trigonal HfZrCN (P3m1, no. 156), V_N^{0}, 36 atoms per supercell, pure elements as reference
functional: PBE
remark: doubtful: it includes the strain energy of another functional's geometry
formation energy: 2.40 eV

trigonal Cu2GaAlO4 (P-3m1, no. 164), V_Al^{0}, cell size N_atoms = 32
functional: PBEsol
net spin moment of the cell: 3.001 μB
largest spin moment on one atom: 0.235 μB

tetragonal Cu2InGaSe4 (I-4, no. 82), Hg_Ga, 1 of 4 replaced
functional: PBE
lattice constant a: 5.777 Å
lattice constant c: 11.70 Å
mean distance from the doped site to its 4 nearest neighbours: 2.677 Å
change in volume per atom: 1.336 %

monoclinic In6P4SbAs (Cm, no. 8)
functional: r2SCAN
volume: 27.6 Å³/atom

cubic Sr2InPO6 (Fm-3m, no. 225)
functional: HSE06@PBE
computed band gap: 3.29 eV

trigonal AsSbCl3I3 (P3, no. 143), 2D form, 1-layer
functional: LDA
computed band gap: 2.66 eV

CdGePAs (R3m), (11-20) surface, 4.1 Å film
functional: LDA
computed band gap: 1.10 eV

TiAl (P-6m2), (11-20) surface, 8.5 Å film
functional: MEAM (force field)
surface energy: 1.79 J/m2

wurtzite zinc telluride(10-10) (P63mc, no. 186), d_slab = 7.4 Å
functional: PBE+D3(BJ)
computed band gap: 1.81 eV
measured: ZnTe (P63mc): band gap = 2.3 eV (nanostructure, micro-photoluminescence of single nanowires at room temperature)

monoclinic Ag3AuAs4O12 (C2, no. 5)
functional: PBE+D4
remark: doubtful: it includes the strain energy of another functional's geometry
energy of mixing from AgAsO3 and AuAsO3 in the C2/c structure: 12.66 meV/atom

monoclinic CdBiO2Br(010) (P21/m, no. 11), d_slab = 6.3 Å
functional: PBEsol
ionization potential: 5.97 eV

cubic Zn3Sb2P4 (P-43m, no. 215)
functional: PBE
formation energy: 0.17 eV/atom

orthorhombic WTiSi2 (Pmm2, no. 25), V_Si^{0} (next to 6 Si, 2 Ti and 4 W), cell size N_atoms = 32
functional: PBEsol
density of states within about 0.4 eV of the Fermi level: 0.519 states/eV per atom

tetragonal GaBP2 (P-4m2, no. 115), Sn_Ga, 1 of 8 replaced
functional: rSCAN
remark: doubtful: it includes the strain energy of another functional's geometry
substitution energy: 2.36 eV

hexagonal aluminium monosulfide (AlS) (P63mc, no. 186), I_S (site 1 of 4), 1 of 24 replaced
functional: r2SCAN+rVV10
remark: doubtful
net spin moment of the cell: 0.375 μB
largest spin moment on one atom: 0.018 μB

BiSb (R3m), (11-20) surface, 9.0 Å film
functional: PBE
electron affinity: 4.21 eV

trigonal trimagnesium diphosphide (Mg3P2) (P-3m1, no. 164), (11-20) surface, d_slab = 10.3 Å
functional: PBE
computed smallest direct gap: 0.850 eV
measured: bulk Mg3P2 (Ia-3): band gap = 1.6 eV (approximate value)

triclinic TiHf2NbC4 (P-1, no. 2), B_C (next to 3 Hf, 1 Nb and 2 Ti), 1 of 16 replaced
functional: PBEsol
density of states within about 0.4 eV of the Fermi level: 0.235 states/eV per atom

tetragonal Ca3H2I4(100) (I4/mmm, no. 139), d_slab = 17.9 Å
functional: r2SCAN
surface energy: 0.16 J/m2

trigonal Cd2AsBr (P3m1, no. 156), V_Br^{0}, 36 atoms per supercell, pure elements as reference
functional: PBEsol
formation energy: 2.46 eV

monoclinic GaAl5As6(100) (C2/m, no. 12), d_slab = 13.4 Å
functional: PBE
mean distance to the nearest neighbour: 2.587 Å
distance between the film's outermost nuclei: 11.97 Å
shortest distance between two atoms: 2.498 Å

orthorhombic BST 50/50 (BaSrTi2O6) (Pmm2, no. 25), Hf_Ti (site 1 of 2), 1 of 8 replaced
functional: r2SCAN
lattice constant a: 3.963 Å
lattice constant b: 5.652 Å
lattice constant c: 5.667 Å
mean distance from the doped site to its 6 nearest neighbours: 2.056 Å
change in volume per atom: 1.841 %

orthorhombic ZrSnS4 (Imma, no. 74)
functional: PET-MAD-S 1.6 (machine-learned potential)
volume: 24.0 Å³/atom

rhombohedral BaTiO3 (R3m), neutral Ba vacancy, 35-atom cell, from the pure elements
functional: MACE-MPA-0 (machine-learned potential)
formation energy: 8.18 eV

orthorhombic diantimony triselenide (Sb2Se3) (Pnma, no. 62), 2D form, 1-layer
functional: HSEsol
electron affinity: 4.31 eV
measured: Sb2Se3 (Pnma): electron affinity = 4.15 eV

CaHfS3 (R32)
functional: PBE
density: 4.412 g/cm³
mean distance to the nearest neighbour: 2.599 Å
lattice constant a: 6.780 Å
lattice constant c: 17.85 Å
mean distance from Hf to its 6 nearest neighbours: 2.568 Å

SrPtAs (P63/mmc), (11-20) surface, 8.6 Å film
functional: PW91
remark: doubtful: it includes the strain energy of another functional's geometry
surface energy: 0.89 J/m2

WTiC2, (11-20)-oriented slab, ~8 Å thick ({110} of the parent cubic lattice)
functional: PBE
density of states within about 0.2 eV of the Fermi level: 0.509 states/eV per atom

cubic ordered BeSe0.75S0.25 (P-43m, no. 215)
functional: HSE06@PBE
computed band gap: 3.45 eV

cubic cesium silicofluoride (Cs2SiF6) (Fm-3m, no. 225), Cu_i^{0}, 36 atoms per supercell, pure elements as reference
functional: PBE+D3(BJ)
remark: doubtful: it includes the strain energy of another functional's geometry
formation energy: 4.01 eV

rhombohedral cadmium diiodide (CdI2) (R3m, no. 160), 2D form, 1-layer
functional: PBE+D3(BJ)
mean distance to the nearest neighbour: 3.006 Å
height between the outermost atoms: 3.483 Å
lattice constant a: 4.243 Å

monoclinic Ni2Cu5(100) (C2/m, no. 12), d_slab = 8.2 Å
functional: PBEsol
work function: 4.72 eV